First-principles data

At the DFT (r2SCAN) level, Nb4AsP3 (space group Pmm2) shows a unit cell dimension a of 3.360 Å, a lattice parameter b of 3.377 Å, a cell parameter along the c axis of 11.54 Å, a calculated density of 6.842 g/cc, a nearest-neighbor distance averaged over all atoms of 2.549 Å and a min. P–1NN distance of 2.533 Å. At the DFT (r2SCAN) level, BaCaAg2As2 (space group P-3m1) (remark: doubtful: the gap is so narrow that the bands may be inverted) shows a mh* (harmonic average over directions) of 0.057 m0. At the DFT (LDA) level, YZrSn4 (space group F-43m) (remark: without LO-TO splitting) shows a highest-frequency Γ mode without LO–TO splitting of 213 cm⁻¹. According to DFT (PBEsol), Cu4SnPbSe6 (space group Cm) has an atomic volume of 23.3 Å³/atom. At the HISS+SOC level, Ba2Se3 (space group I41md) shows an atomic volume of 32.3 Å³/atom. At the SevenNet-l3i5 (machine-learned potential) level, InMnO3 (space group P63/mmc) (pressurized to 3 GPa) shows an atomic volume of 11.9 Å³/atom. According to DFT (PBEsol), CsAcF4 (space group P4/mmm) (uniaxial strain ∥ [001]: +2%) has an E(ε) − E(0) of 1.324 meV/atom and a uniaxial stress (tension positive) of 1.308 GPa. According to DFT (r2SCAN), LuSc3S4F4 (space group I4mm) (+0.75% (110) biaxial strain) has a computed minimum direct band gap of 1.141 eV. According to HSEsol+SOC, Pt2InZn (space group Pmmm) (remark: doubtful) has a mean Fermi velocity ⟨vF⟩ of 11.12 10⁵ m/s. At the DFT (PBEsol) level, NaGaGeO4 (space group I-4) (remark: doubtful: two programs disagree under PBEsol) shows a lowest optical phonon frequency at Γ (imaginary shown as negative) of 128.7 cm⁻¹. At the PET-MAD-S 1.6 (machine-learned potential) level, Sn2Ge3S2Se3 (space group R3m) (remark: doubtful: the cell is unstable against strain in DFT) shows a C44 of 28.63 GPa, a νH of 0.232, a longitudinal acoustic velocity (polycrystalline average) of 3.128 km/s, a transverse wave speed cT in a polycrystalline solid of 1.847 km/s and a Debye temperature from elastic constants of 209.1 K. At the MS0 level, Ag2HgSnS4 (space group I-42m) shows an E_f of -0.22 eV atom⁻¹. At the r2SCAN+D3(BJ)+SOC level, Ba5SSe4 (space group Immm) (uniaxial strain ∥ [010]: +0.8%) shows a computed bandgap energy of 2.29 eV. According to DD-r2SCANH+SOC, La3YTeSe3At4 (space group Cm) has a computed bandgap energy of 2.76 eV. According to PBEsol+DMFT, CoPt4Ni (space group P4/mmm) (uniaxial strain ∥ [100]: +1.5%) has a maximum long-time d-shell magnetic moment in the paramagnetic phase of 1.338 μB, an instantaneous d-shell moment (maximum over sites) of 1.807 μB and a quasi-particle mass in units of the bare band mass of 2.115. According to vdW-DF3-opt1, wurtzite BeTe (+0.75% (11-20) biaxial strain) has an E(ε) − E(0) of 0.903 meV/atom and a ⟨σ∥⟩ (tension positive) of 1.016 GPa. At the rev-vdW-DF2 level, kotulskite (PdTe) shows a N(E) within ~0.2 eV of EF of 0.542 states/eV per atom and a mean Fermi velocity ⟨vF⟩ of 5.593 10⁵ m/s. At the rVV10 level, Sc4Se3SCl4 (space group Fmm2) (-2% (001) biaxial strain) shows an atomic volume of 23.9 Å³/atom. According to DFT (PBEsol), Cu10InSn (space group C2/m) has an atomic volume of 12.9 Å³/atom. At the r2SCAN+SOC level, MoGa2Al (space group I4/mmm) shows a computed bandgap energy of 0.00 eV. At the PET-OMat-S+D3(BJ) (machine-learned potential) level, Li3NbV2Co3Al3 (space group Imm2) shows a polycrystalline shear modulus in the Voigt-Reuss-Hill approximation of 96.34 GPa, an E_VRH of 237.7 GPa, a highest Γ-point phonon frequency of the simulation cell of 561.9 cm⁻¹, a mixing enthalpy with respect to F-43m LiNbCoAl and F-43m LiVCoAl of 8.775 meV/atom, a νH of 0.234 and a longitudinal acoustic velocity (polycrystalline average) of 7.100 km/s. At the mBEEF level, Ca6Pb2NF (space group Fm-3m) shows an electron effective mass m* of 0.08 m0. At the DFT (PBEsol) level, BeCd2Zn5Se8 (space group R3m) shows a C13 of 39.76 GPa, a C33 of 118.8 GPa, a C44 of 21.28 GPa, a νH of 0.323, a longitudinal acoustic velocity (polycrystalline average) of 4.196 km/s and a transverse wave speed cT in a polycrystalline solid of 2.146 km/s. At the DFT (r2SCAN) level, Fr2LuAgI5Br (space group I4mm) shows a calculated density of 5.670 g/cc, a nearest-neighbor distance averaged over all atoms of 3.171 Å, a unit cell dimension a of 8.494 Å, a cell parameter along the c axis of 11.72 Å, a mean interatomic distance between bromine and its 2 nearest neighbouring atoms of 2.851 Å and a mean interatomic distance between iodine and its 2 nearest neighbouring atoms of 3.005 Å. According to PET-OMat-S (machine-learned potential), Be2CdZn3Se6 (space group P3m1) (remark: without LO-TO splitting) has a highest-frequency Γ mode without LO–TO splitting of 521 cm⁻¹. According to DFT (r2SCAN), In7As2P5 (space group R3m) has an electron effective mass m* of 0.05 m0. At the DFT (PBEsol) level, LaCuSnS3 (space group P21/m) shows an εs of 24.7. At the DFT (r2SCAN) level, cubic vacancy-ordered double perovskite Rb2TeI6 (at the lattice parameters of Cs2TeI6) shows a mean clamped-ion dielectric constant of 4.642, a directionally averaged long-wavelength refractive index of 2.155 and a birefringence n∥ − n⊥ relative to the optic axis of 0.000. According to PBEsol+SOC, InAl2NAs2 (space group Immm) has a N(E) within ~0.2 eV of EF of 0.275 states/eV per atom. At the DFT (r2SCAN) level, MgCd3Se4 (space group R3m) shows a calculated density of 4.986 g/cc, a nearest-neighbor distance averaged over all atoms of 2.624 Å, a unit cell dimension a of 4.306 Å, a cell parameter along the c axis of 42.15 Å and a mean distance d_avg of the 4 nearest atoms from the Se site of 2.637 Å. At the DFT (PBEsol) level, In3PSb2 (space group I-4m2) (remark: without LO-TO splitting) shows a highest-frequency Γ mode without LO–TO splitting of 274 cm⁻¹. According to SevenNet-l3i5 (machine-learned potential), PtS (space group P42/m) (-0.75% (001) biaxial strain) has an atomic volume of 17.4 Å³/atom. In the lab, unstrained PtS (P42/mmc) shows a volume of 18.36 Å³/atom (diffraction).